Simulation summary

[rVV10] trigonal TiSnTe4 [P3m1], in the unit cell of ZrSnTe4 (remark: without LO-TO splitting): maximum zone-center phonon frequency (no LO-TO splitting) = 199 1/cm
[PBEsol] scheelite-type BaMoO4, uniaxial strain ε = +2.4% along [100] (remark: without LO-TO splitting): maximum zone-center phonon frequency (no LO-TO splitting) = 891 1/cm [experiment: unstrained BaMoO4 (I41/a): highest zone-centre phonon 892 cm⁻¹ (spontaneous Raman)]
[LDA] MoSi2-type Ti2Pd [I4/mmm], (100) plane strained biaxially by -4.5% (remark: without LO-TO splitting): maximum zone-center phonon frequency (no LO-TO splitting) = 328 1/cm
[r2SCAN] cubic NbAgNi4 [F-43m] (remark: without LO-TO splitting): maximum zone-center phonon frequency (no LO-TO splitting) = 400 1/cm
[vdW-DF2] rhombohedral InBiTe2 [R3m] (remark: without LO-TO splitting): maximum zone-center phonon frequency (no LO-TO splitting) = 109 1/cm
[r2SCAN] CrMoSi4C6 [P3m1] (remark: without LO-TO splitting): maximum zone-center phonon frequency (no LO-TO splitting) = 813 1/cm
[PBEsol] Al5N2P2As [R3m] (remark: without LO-TO splitting): maximum zone-center phonon frequency (no LO-TO splitting) = 698 1/cm
[PBEsol] rhombohedral Zr2Si3C4Ge [R3m], at a pressure of 6 GPa (remark: without LO-TO splitting): maximum zone-center phonon frequency (no LO-TO splitting) = 849 1/cm